Calculated properties

Ti3O3N2 (Cmcm) | a learned potential, harmonic, on a structure that the potential relaxed and DFT didn't | minimum optical mode frequency at Γ from a machine-learning force field (MLFF, imaginary modes negative) 138 cm⁻¹ | ω_max(Γ) (MLIP, no LO-TO splitting) 768 cm⁻¹ | lowest cell-doubling zone-boundary phonon frequency (MLIP, imaginary modes shown as negative) 78 cm⁻¹ | imaginary soft-mode frequency from an ML potential (most negative value, 0 if none) 0 cm⁻¹ | upper limit of the phonon spectrum predicted by an ML potential 950 cm⁻¹ | first moment of the normalised phonon DOS from a machine-learned potential 417 cm⁻¹
Rb2Sb3Te6 (C2/m) | a learned potential, harmonic, on a structure that the potential relaxed and DFT didn't | minimum optical mode frequency at Γ from a machine-learning force field (MLFF, imaginary modes negative) 39 cm⁻¹ | ω_max(Γ) (MLIP, no LO-TO splitting) 181 cm⁻¹ | lowest cell-doubling zone-boundary phonon frequency (MLIP, imaginary modes shown as negative) 18 cm⁻¹ | imaginary soft-mode frequency from an ML potential (most negative value, 0 if none) 0 cm⁻¹ | upper limit of the phonon spectrum predicted by an ML potential 186 cm⁻¹ | first moment of the normalised phonon DOS from a machine-learned potential 84 cm⁻¹
palladium selenide Pd3Se2 (R32) | a learned potential, harmonic, on a structure that the potential relaxed and DFT didn't | minimum optical mode frequency at Γ from a machine-learning force field (MLFF, imaginary modes negative) 117 cm⁻¹ | ω_max(Γ) (MLIP, no LO-TO splitting) 229 cm⁻¹ | lowest cell-doubling zone-boundary phonon frequency (MLIP, imaginary modes shown as negative) 52 cm⁻¹ | imaginary soft-mode frequency from an ML potential (most negative value, 0 if none) 0 cm⁻¹ | upper limit of the phonon spectrum predicted by an ML potential 237 cm⁻¹ | first moment of the normalised phonon DOS from a machine-learned potential 150 cm⁻¹
yttrium osmium silicide YOsSi (Pnma) | a learned potential, harmonic, on a structure that the potential relaxed and DFT didn't | minimum optical mode frequency at Γ from a machine-learning force field (MLFF, imaginary modes negative) 96 cm⁻¹ | ω_max(Γ) (MLIP, no LO-TO splitting) 359 cm⁻¹ | lowest cell-doubling zone-boundary phonon frequency (MLIP, imaginary modes shown as negative) 54 cm⁻¹ | imaginary soft-mode frequency from an ML potential (most negative value, 0 if none) 0 cm⁻¹ | upper limit of the phonon spectrum predicted by an ML potential 367 cm⁻¹ | first moment of the normalised phonon DOS from a machine-learned potential 194 cm⁻¹
iron cobalt boride Fe3CoB4 (Pm) | a learned potential, harmonic, on a structure that the potential relaxed and DFT didn't | minimum optical mode frequency at Γ from a machine-learning force field (MLFF, imaginary modes negative) 195 cm⁻¹ | ω_max(Γ) (MLIP, no LO-TO splitting) 777 cm⁻¹ | lowest cell-doubling zone-boundary phonon frequency (MLIP, imaginary modes shown as negative) 126 cm⁻¹ | imaginary soft-mode frequency from an ML potential (most negative value, 0 if none) 0 cm⁻¹ | upper limit of the phonon spectrum predicted by an ML potential 787 cm⁻¹ | first moment of the normalised phonon DOS from a machine-learned potential 407 cm⁻¹
hafnium nickel antimonide Hf6NiSb2 (P-62m) | a learned potential, harmonic, on a structure that the potential relaxed and DFT didn't | minimum optical mode frequency at Γ from a machine-learning force field (MLFF, imaginary modes negative) 89 cm⁻¹ | ω_max(Γ) (MLIP, no LO-TO splitting) 223 cm⁻¹ | lowest cell-doubling zone-boundary phonon frequency (MLIP, imaginary modes shown as negative) 59 cm⁻¹ | imaginary soft-mode frequency from an ML potential (most negative value, 0 if none) 0 cm⁻¹ | upper limit of the phonon spectrum predicted by an ML potential 240 cm⁻¹ | first moment of the normalised phonon DOS from a machine-learned potential 131 cm⁻¹
zirconium aluminum nitride Zr3AlN (Pm-3m) | a learned potential, harmonic, on a structure that the potential relaxed and DFT didn't | minimum optical mode frequency at Γ from a machine-learning force field (MLFF, imaginary modes negative) 119 cm⁻¹ | ω_max(Γ) (MLIP, no LO-TO splitting) 564 cm⁻¹ | lowest cell-doubling zone-boundary phonon frequency (MLIP, imaginary modes shown as negative) -105 cm⁻¹ | imaginary soft-mode frequency from an ML potential (most negative value, 0 if none) -105 cm⁻¹ | upper limit of the phonon spectrum predicted by an ML potential 568 cm⁻¹
Al4Se3S2 (C2/m), element: Al | a learned potential, harmonic, on a structure that the potential relaxed and DFT didn't | minimum optical mode frequency at Γ from a machine-learning force field (MLFF, imaginary modes negative) 100 cm⁻¹ | ω_max(Γ) (MLIP, no LO-TO splitting) 376 cm⁻¹ | lowest cell-doubling zone-boundary phonon frequency (MLIP, imaginary modes shown as negative) 45 cm⁻¹ | imaginary soft-mode frequency from an ML potential (most negative value, 0 if none) 0 cm⁻¹ | upper limit of the phonon spectrum predicted by an ML potential 404 cm⁻¹ | first moment of the normalised phonon DOS from a machine-learned potential 203 cm⁻¹
Ba5SbI4 (I4/m) | a learned potential, harmonic, on a structure that the potential relaxed and DFT didn't | minimum optical mode frequency at Γ from a machine-learning force field (MLFF, imaginary modes negative) 27 cm⁻¹ | ω_max(Γ) (MLIP, no LO-TO splitting) 130 cm⁻¹ | lowest cell-doubling zone-boundary phonon frequency (MLIP, imaginary modes shown as negative) 10 cm⁻¹ | imaginary soft-mode frequency from an ML potential (most negative value, 0 if none) 0 cm⁻¹ | upper limit of the phonon spectrum predicted by an ML potential 130 cm⁻¹ | first moment of the normalised phonon DOS from a machine-learned potential 78 cm⁻¹
SiNCl (Pca2_1), element: N | a learned potential, harmonic, on a structure that the potential relaxed and DFT didn't | minimum optical mode frequency at Γ from a machine-learning force field (MLFF, imaginary modes negative) 85 cm⁻¹ | ω_max(Γ) (MLIP, no LO-TO splitting) 1015 cm⁻¹ | lowest cell-doubling zone-boundary phonon frequency (MLIP, imaginary modes shown as negative) 20 cm⁻¹ | imaginary soft-mode frequency from an ML potential (most negative value, 0 if none) 0 cm⁻¹ | upper limit of the phonon spectrum predicted by an ML potential 1077 cm⁻¹ | first moment of the normalised phonon DOS from a machine-learned potential 473 cm⁻¹
strontium niobium oxide Sr3Nb2O8 (R-3m) | a learned potential, harmonic, on a structure that the potential relaxed and DFT didn't | minimum optical mode frequency at Γ from a machine-learning force field (MLFF, imaginary modes negative) -113 cm⁻¹ | ω_max(Γ) (MLIP, no LO-TO splitting) 889 cm⁻¹ | lowest cell-doubling zone-boundary phonon frequency (MLIP, imaginary modes shown as negative) -113 cm⁻¹ | imaginary soft-mode frequency from an ML potential (most negative value, 0 if none) -113 cm⁻¹ | upper limit of the phonon spectrum predicted by an ML potential 948 cm⁻¹
Y2MgAg3 (P-3m1), at: M | a learned potential, harmonic, on a structure that the potential relaxed and DFT didn't | minimum optical mode frequency at Γ from a machine-learning force field (MLFF, imaginary modes negative) 30 cm⁻¹ | ω_max(Γ) (MLIP, no LO-TO splitting) 199 cm⁻¹ | lowest cell-doubling zone-boundary phonon frequency (MLIP, imaginary modes shown as negative) 17 cm⁻¹ | imaginary soft-mode frequency from an ML potential (most negative value, 0 if none) 0 cm⁻¹ | upper limit of the phonon spectrum predicted by an ML potential 201 cm⁻¹ | first moment of the normalised phonon DOS from a machine-learned potential 112 cm⁻¹
chalcopyrite MgGeAs2 | a learned potential, harmonic, on a structure that the potential relaxed and DFT didn't | minimum optical mode frequency at Γ from a machine-learning force field (MLFF, imaginary modes negative) 75 cm⁻¹ | ω_max(Γ) (MLIP, no LO-TO splitting) 303 cm⁻¹ | lowest cell-doubling zone-boundary phonon frequency (MLIP, imaginary modes shown as negative) 53 cm⁻¹ | imaginary soft-mode frequency from an ML potential (most negative value, 0 if none) 0 cm⁻¹ | upper limit of the phonon spectrum predicted by an ML potential 333 cm⁻¹ | first moment of the normalised phonon DOS from a machine-learned potential 195 cm⁻¹
Ca2(CN2)F2 (P-3m1) | a learned potential, harmonic, on a structure that the potential relaxed and DFT didn't | minimum optical mode frequency at Γ from a machine-learning force field (MLFF, imaginary modes negative) 106 cm⁻¹ | ω_max(Γ) (MLIP, no LO-TO splitting) 2144 cm⁻¹ | lowest cell-doubling zone-boundary phonon frequency (MLIP, imaginary modes shown as negative) 24 cm⁻¹ | imaginary soft-mode frequency from an ML potential (most negative value, 0 if none) 0 cm⁻¹ | upper limit of the phonon spectrum predicted by an ML potential 2216 cm⁻¹ | first moment of the normalised phonon DOS from a machine-learned potential 430 cm⁻¹
Ca4MnTe5 (I-4) | a learned potential, harmonic, on a structure that the potential relaxed and DFT didn't | minimum optical mode frequency at Γ from a machine-learning force field (MLFF, imaginary modes negative) 43 cm⁻¹ | ω_max(Γ) (MLIP, no LO-TO splitting) 199 cm⁻¹ | lowest cell-doubling zone-boundary phonon frequency (MLIP, imaginary modes shown as negative) 23 cm⁻¹ | imaginary soft-mode frequency from an ML potential (most negative value, 0 if none) 0 cm⁻¹ | upper limit of the phonon spectrum predicted by an ML potential 223 cm⁻¹ | first moment of the normalised phonon DOS from a machine-learned potential 124 cm⁻¹
CaSb3O7 (Pnma) | a learned potential, harmonic, on a structure that the potential relaxed and DFT didn't | minimum optical mode frequency at Γ from a machine-learning force field (MLFF, imaginary modes negative) -347 cm⁻¹ | ω_max(Γ) (MLIP, no LO-TO splitting) 754 cm⁻¹ | lowest cell-doubling zone-boundary phonon frequency (MLIP, imaginary modes shown as negative) -324 cm⁻¹ | imaginary soft-mode frequency from an ML potential (most negative value, 0 if none) -347 cm⁻¹ | upper limit of the phonon spectrum predicted by an ML potential 754 cm⁻¹
dysprosium gallium oxide Dy3Ga5O12 (Ia-3d) | a learned potential, harmonic, on a structure that the potential relaxed and DFT didn't | minimum optical mode frequency at Γ from a machine-learning force field (MLFF, imaginary modes negative) 87 cm⁻¹ | ω_max(Γ) (MLIP, no LO-TO splitting) 758 cm⁻¹ | lowest cell-doubling zone-boundary phonon frequency (MLIP, imaginary modes shown as negative) 80 cm⁻¹ | imaginary soft-mode frequency from an ML potential (most negative value, 0 if none) 0 cm⁻¹ | upper limit of the phonon spectrum predicted by an ML potential 758 cm⁻¹ | first moment of the normalised phonon DOS from a machine-learned potential 363 cm⁻¹
Sc5Sn3 intermetallic (P6_3/mcm), element: Sc | a learned potential, harmonic, on a structure that the potential relaxed and DFT didn't | minimum optical mode frequency at Γ from a machine-learning force field (MLFF, imaginary modes negative) 58 cm⁻¹ | ω_max(Γ) (MLIP, no LO-TO splitting) 300 cm⁻¹ | lowest cell-doubling zone-boundary phonon frequency (MLIP, imaginary modes shown as negative) 57 cm⁻¹ | imaginary soft-mode frequency from an ML potential (most negative value, 0 if none) 0 cm⁻¹ | upper limit of the phonon spectrum predicted by an ML potential 300 cm⁻¹ | first moment of the normalised phonon DOS from a machine-learned potential 163 cm⁻¹
barium arsenide BaAs2 (Pc) | a learned potential, harmonic, on a structure that the potential relaxed and DFT didn't | minimum optical mode frequency at Γ from a machine-learning force field (MLFF, imaginary modes negative) 34 cm⁻¹ | ω_max(Γ) (MLIP, no LO-TO splitting) 249 cm⁻¹ | lowest cell-doubling zone-boundary phonon frequency (MLIP, imaginary modes shown as negative) 22 cm⁻¹ | imaginary soft-mode frequency from an ML potential (most negative value, 0 if none) 0 cm⁻¹ | upper limit of the phonon spectrum predicted by an ML potential 249 cm⁻¹ | first moment of the normalised phonon DOS from a machine-learned potential 121 cm⁻¹
Zn5SeS4 (I-4) | a learned potential, harmonic, on a structure that the potential relaxed and DFT didn't | minimum optical mode frequency at Γ from a machine-learning force field (MLFF, imaginary modes negative) 90 cm⁻¹ | ω_max(Γ) (MLIP, no LO-TO splitting) 340 cm⁻¹ | lowest cell-doubling zone-boundary phonon frequency (MLIP, imaginary modes shown as negative) 59 cm⁻¹ | imaginary soft-mode frequency from an ML potential (most negative value, 0 if none) 0 cm⁻¹ | upper limit of the phonon spectrum predicted by an ML potential 354 cm⁻¹ | first moment of the normalised phonon DOS from a machine-learned potential 206 cm⁻¹
BaLaSn intermetallic (I4/mmm) | a learned potential, harmonic, on a structure that the potential relaxed and DFT didn't | minimum optical mode frequency at Γ from a machine-learning force field (MLFF, imaginary modes negative) 25 cm⁻¹ | ω_max(Γ) (MLIP, no LO-TO splitting) 115 cm⁻¹ | lowest cell-doubling zone-boundary phonon frequency (MLIP, imaginary modes shown as negative) 24 cm⁻¹ | imaginary soft-mode frequency from an ML potential (most negative value, 0 if none) 0 cm⁻¹ | upper limit of the phonon spectrum predicted by an ML potential 130 cm⁻¹ | first moment of the normalised phonon DOS from a machine-learned potential 76 cm⁻¹
TaAlGe (Fdd2) | a learned potential, harmonic, on a structure that the potential relaxed and DFT didn't | minimum optical mode frequency at Γ from a machine-learning force field (MLFF, imaginary modes negative) 91 cm⁻¹ | ω_max(Γ) (MLIP, no LO-TO splitting) 373 cm⁻¹ | lowest cell-doubling zone-boundary phonon frequency (MLIP, imaginary modes shown as negative) 66 cm⁻¹ | imaginary soft-mode frequency from an ML potential (most negative value, 0 if none) 0 cm⁻¹ | upper limit of the phonon spectrum predicted by an ML potential 373 cm⁻¹ | first moment of the normalised phonon DOS from a machine-learned potential 200 cm⁻¹
Y5Mg4Ru4 intermetallic (I4/mmm), element: Ru | a learned potential, harmonic, on a structure that the potential relaxed and DFT didn't | minimum optical mode frequency at Γ from a machine-learning force field (MLFF, imaginary modes negative) 35 cm⁻¹ | ω_max(Γ) (MLIP, no LO-TO splitting) 240 cm⁻¹ | lowest cell-doubling zone-boundary phonon frequency (MLIP, imaginary modes shown as negative) 16 cm⁻¹ | imaginary soft-mode frequency from an ML potential (most negative value, 0 if none) 0 cm⁻¹ | upper limit of the phonon spectrum predicted by an ML potential 240 cm⁻¹ | first moment of the normalised phonon DOS from a machine-learned potential 149 cm⁻¹
Ti4N5 (I4/m) | a learned potential, harmonic, on a structure that the potential relaxed and DFT didn't | minimum optical mode frequency at Γ from a machine-learning force field (MLFF, imaginary modes negative) 131 cm⁻¹ | ω_max(Γ) (MLIP, no LO-TO splitting) 643 cm⁻¹ | lowest cell-doubling zone-boundary phonon frequency (MLIP, imaginary modes shown as negative) 102 cm⁻¹ | imaginary soft-mode frequency from an ML potential (most negative value, 0 if none) 0 cm⁻¹ | upper limit of the phonon spectrum predicted by an ML potential 720 cm⁻¹ | first moment of the normalised phonon DOS from a machine-learned potential 414 cm⁻¹
Ag2SiSeS2 (Cmc21), element: Ag | a learned potential, harmonic, on a structure that the potential relaxed and DFT didn't | minimum optical mode frequency at Γ from a machine-learning force field (MLFF, imaginary modes negative) 26 cm⁻¹ | ω_max(Γ) (MLIP, no LO-TO splitting) 585 cm⁻¹ | lowest cell-doubling zone-boundary phonon frequency (MLIP, imaginary modes shown as negative) 13 cm⁻¹ | imaginary soft-mode frequency from an ML potential (most negative value, 0 if none) 0 cm⁻¹ | upper limit of the phonon spectrum predicted by an ML potential 620 cm⁻¹ | first moment of the normalised phonon DOS from a machine-learned potential 202 cm⁻¹
gallium molybdenum oxide Ga2MoO6 (P4_2/mnm) | a learned potential, harmonic, on a structure that the potential relaxed and DFT didn't | minimum optical mode frequency at Γ from a machine-learning force field (MLFF, imaginary modes negative) -59 cm⁻¹ | ω_max(Γ) (MLIP, no LO-TO splitting) 859 cm⁻¹ | lowest cell-doubling zone-boundary phonon frequency (MLIP, imaginary modes shown as negative) -70 cm⁻¹ | imaginary soft-mode frequency from an ML potential (most negative value, 0 if none) -70 cm⁻¹ | upper limit of the phonon spectrum predicted by an ML potential 859 cm⁻¹
YZr2N3 (P-3m1), element: N | a learned potential, harmonic, on a structure that the potential relaxed and DFT didn't | minimum optical mode frequency at Γ from a machine-learning force field (MLFF, imaginary modes negative) 154 cm⁻¹ | ω_max(Γ) (MLIP, no LO-TO splitting) 522 cm⁻¹ | lowest cell-doubling zone-boundary phonon frequency (MLIP, imaginary modes shown as negative) 95 cm⁻¹ | imaginary soft-mode frequency from an ML potential (most negative value, 0 if none) 0 cm⁻¹ | upper limit of the phonon spectrum predicted by an ML potential 548 cm⁻¹ | first moment of the normalised phonon DOS from a machine-learned potential 340 cm⁻¹
BaAu2GeSe4 (C2221) | a learned potential, harmonic, on a structure that the potential relaxed and DFT didn't | minimum optical mode frequency at Γ from a machine-learning force field (MLFF, imaginary modes negative) 23 cm⁻¹ | ω_max(Γ) (MLIP, no LO-TO splitting) 287 cm⁻¹ | lowest cell-doubling zone-boundary phonon frequency (MLIP, imaginary modes shown as negative) 14 cm⁻¹ | imaginary soft-mode frequency from an ML potential (most negative value, 0 if none) 0 cm⁻¹ | upper limit of the phonon spectrum predicted by an ML potential 288 cm⁻¹ | first moment of the normalised phonon DOS from a machine-learned potential 131 cm⁻¹
cobalt indium silicide CoIn2Si2 (C2/m) | a learned potential, harmonic, on a structure that the potential relaxed and DFT didn't | minimum optical mode frequency at Γ from a machine-learning force field (MLFF, imaginary modes negative) 55 cm⁻¹ | ω_max(Γ) (MLIP, no LO-TO splitting) 377 cm⁻¹ | lowest cell-doubling zone-boundary phonon frequency (MLIP, imaginary modes shown as negative) -46 cm⁻¹ | imaginary soft-mode frequency from an ML potential (most negative value, 0 if none) -46 cm⁻¹ | upper limit of the phonon spectrum predicted by an ML potential 382 cm⁻¹
PbMn4O8 (C2/m) | a learned potential, harmonic, on a structure that the potential relaxed and DFT didn't | minimum optical mode frequency at Γ from a machine-learning force field (MLFF, imaginary modes negative) 21 cm⁻¹ | ω_max(Γ) (MLIP, no LO-TO splitting) 615 cm⁻¹ | lowest cell-doubling zone-boundary phonon frequency (MLIP, imaginary modes shown as negative) 16 cm⁻¹ | imaginary soft-mode frequency from an ML potential (most negative value, 0 if none) 0 cm⁻¹ | upper limit of the phonon spectrum predicted by an ML potential 615 cm⁻¹ | first moment of the normalised phonon DOS from a machine-learned potential 350 cm⁻¹
double perovskite Ba2MnWO6 (Fm-3m), element: Mn | a learned potential, harmonic, on a structure that the potential relaxed and DFT didn't | minimum optical mode frequency at Γ from a machine-learning force field (MLFF, imaginary modes negative) 98 cm⁻¹ | ω_max(Γ) (MLIP, no LO-TO splitting) 820 cm⁻¹ | lowest cell-doubling zone-boundary phonon frequency (MLIP, imaginary modes shown as negative) 79 cm⁻¹ | imaginary soft-mode frequency from an ML potential (most negative value, 0 if none) 0 cm⁻¹ | upper limit of the phonon spectrum predicted by an ML potential 820 cm⁻¹ | first moment of the normalised phonon DOS from a machine-learned potential 302 cm⁻¹; vs experiment: highest zone-centre phonon 810 cm⁻¹ (powder, Raman)
MoTeSe (P6_3mc) | a learned potential, harmonic, on a structure that the potential relaxed and DFT didn't | minimum optical mode frequency at Γ from a machine-learning force field (MLFF, imaginary modes negative) 27 cm⁻¹ | ω_max(Γ) (MLIP, no LO-TO splitting) 326 cm⁻¹ | lowest cell-doubling zone-boundary phonon frequency (MLIP, imaginary modes shown as negative) 19 cm⁻¹ | imaginary soft-mode frequency from an ML potential (most negative value, 0 if none) 0 cm⁻¹ | upper limit of the phonon spectrum predicted by an ML potential 326 cm⁻¹ | first moment of the normalised phonon DOS from a machine-learned potential 182 cm⁻¹